Simulation summary

[PBEsol] Sn4Zr3HfS16 (P2/m): harmonic mean of the directional hole effective masses = 0.640 m_e, formation energy referenced to the Imma phases of ZrSnS4 and HfSnS4 = 0.095 meV atom⁻¹
[r2SCAN] SnSiGe2(1 1 0) surface (I-42d), H-terminated 8.4 Å slab: VBM depth below vacuum = 4.67 eV
[PBEsol] orthorhombic palladium monosilicide (remark: doubtful: it includes the strain energy of another functional's geometry): enthalpy of formation = -0.60 eV per atom [experimental value: formation enthalpy -57.7 kJ/mol (298 K)]
[PBE] CaF2 (calcium fluoride), (111) film, thickness ≈ 13 Å, H substituted for the outermost F: computed minimum direct energy gap = 4.965 eV
[PBE+D3(BJ)] GaIn3Se3S (Pm): bulk modulus = 28 GPa
[MACE-MPA-0+D3(BJ) (machine-learned potential)] ZnHg4Te5(1 0 0) surface (I-4m2), 4.6 Å thin film: surface energy σ = 0.26 J m⁻²
[LDA] 2H graphite (carbon), sheet, 1 monolayer: cleaving energy = 0.14 J m⁻²
[r²SCAN+rVV10] SnGe2SSe2 (P3m1) (remark: doubtful: the gap is so narrow that the bands may be inverted): harmonic mean of the directional hole effective masses = 0.188 m_e
[LDA] Al4AsP3 (P-43m): harmonic mean of the directional hole effective masses = 0.303 m_e
[r2SCAN] zinc-blende indium arsenide (F-43m): volume per atom = 28.5 Å³/atom [experimental value: volume 27.79 Å³/atom (diffraction)]
[PBEsol] TiSi (titanium monosilicide) (Cmmm), zirconium-on-titanium substitution, on 1 of 16 sublattice sites: substitution energy = 0.18 eV
[PBEsol] Au2Cs2I3Br3 (Fmm2): enthalpy of formation = -1.07 eV per atom
[LAK] SnSi3 (I-42d) (remark: doubtful: it includes the strain energy of another functional's geometry): enthalpy of mixing ΔH_mix with respect to pure I41/amd tin and I41/amd silicon = 150.5 meV atom⁻¹
[HSE06@PBE] Zn3MgO4(11-20) surface (P3m1), 6.4 Å thin film: VBM depth below vacuum = 7.30 eV
[LDA] SnMg2SiN4(1 0 0) surface (I-4), 7.1 Å thin film (remark: doubtful: it includes the strain energy of another functional's geometry): surface energy σ = 3.13 J m⁻²
[vdW-DF2] TiHfGe2(0 1 0) surface (Amm2), 5.7 Å thin film: vacuum work function = 4.00 eV
[PET-MAD-S 1.6 (machine-learned potential)] MoSi7C8 (R3m): enthalpy of formation = -0.20 eV per atom
[LDA] GaInAl2TeSe3, sheet (remark: doubtful): electron affinity = 4.15 eV
[PBE] CuPt-ordered Ga2PAs(11-20) surface (R3m), 9.8 Å thin film: surface energy σ = 0.63 J m⁻²
[PBEsol] Mn2CrTe3 (P-1), bismuth-on-chromium substitution, on 1 of 4 sublattice sites: substitution energy = 1.02 eV
[PBE] Al3InAs2Sb2 (Pmm2): lattice parameter along the a axis = 4.312 angstrom, unit-cell edge length b = 8.588 angstrom, unit cell dimension c = 6.083 angstrom, mass per unit volume = 4.343 g cm⁻³, average distance from each atom to its closest neighbor = 2.584 angstrom, average distance between As and its 4 nearest neighbours = 2.576 angstrom
[PBE] NiIrGeSi(1 0 0) surface (Pmn21), 3.5 Å thin film: vacuum work function = 4.67 eV
[SevenNet-0 (machine-learned potential)] NaNbO3 (sodium niobate) (R3c): enthalpy of formation = -2.45 eV per atom [experimental value: NaNbO3 (rhombic, Pbcm): formation enthalpy -1325 kJ/mol (298 K)]
[PBEsol] NiMn2Si(1 0 0) surface (I-4m2), 3.6 Å thin film: vacuum work function = 3.98 eV